{"compound": "hexagonal SiO2", "space_group": "P6322", "system": "-0.8% uniaxial strain parallel to [0001]", "method": "r2SCAN", "calculated smallest direct gap [eV]": 6.198, "lab value": "unstrained SiO2 (P42/mnm): optical gap 8.75 eV (single crystal, 290 K, optical absorption threshold)"}
{"compound": "Zr2TiPtS8", "space_group": "P2/m", "method": "r2SCANh", "calculated smallest direct gap [eV]": 1.497}
{"compound": "V2O5", "space_group": "C2/c", "system": "on the lattice of Ta2O5", "method": "LMBJ", "calculated smallest direct gap [eV]": 2.285, "lab value": "unstrained V2O5 (Pmmn): smallest direct gap 2.3 eV (powder, diffuse reflectance)"}
{"compound": "SBr3", "space_group": "Cm", "method": "rev-vdW-DF2", "calculated smallest direct gap [eV]": 1.050}
{"compound": "monoclinic C22H14N2", "space_group": "P21/c", "system": "at 1 gigapascals", "method": "r2SCAN+rVV10", "calculated smallest direct gap [eV]": 2.270}
{"compound": "MgCdZn4Se6", "space_group": "P3m1", "system": "-2.25% uniaxial strain along [1-100]", "method": "HSE06", "calculated smallest direct gap [eV]": 1.911, "hole mass (harmonic mean over directions) [m_e]": 0.462, "energy relative to the unstrained cell [meV/atom]": 2.718, "uniaxial stress, positive in tension [GPa]": -1.465}
{"compound": "PbH4", "space_group": "I-43m", "method": "HSE06+D3", "calculated smallest direct gap [eV]": 5.849}
{"compound": "MoF6", "space_group": "P-31m", "system": "on the lattice of ReF6", "method": "HSE06+D3(BJ)", "calculated smallest direct gap [eV]": 5.824}
{"compound": "tetragonal LiZn2AlSe4", "space_group": "I-4", "system": "using the LiCd2AlSe4 cell parameters", "method": "sX-LDA", "calculated smallest direct gap [eV]": 2.422, "hole mass (harmonic mean over directions) [m_e]": 0.521}
{"compound": "orthorhombic CsNaBi2Ti4O12", "space_group": "Amm2", "system": "(001) in-plane biaxial strain of -1.5%", "method": "HSE06", "calculated smallest direct gap [eV]": 4.143, "energy relative to the unstrained cell [meV/atom]": 3.994, "mean in-plane stress, positive in tension [GPa]": -2.894}
{"compound": "trigonal Al3B3N3SbP2", "space_group": "P31m", "method": "evGW0@PBEsol", "calculated smallest direct gap [eV]": 1.406, "median energy of the optical transitions [eV]": 6.493}
{"compound": "rhombohedral LuInSe2", "space_group": "R-3m", "method": "HSE06", "calculated smallest direct gap [eV]": 2.028, "hole mass (harmonic mean over directions) [m_e]": 0.210}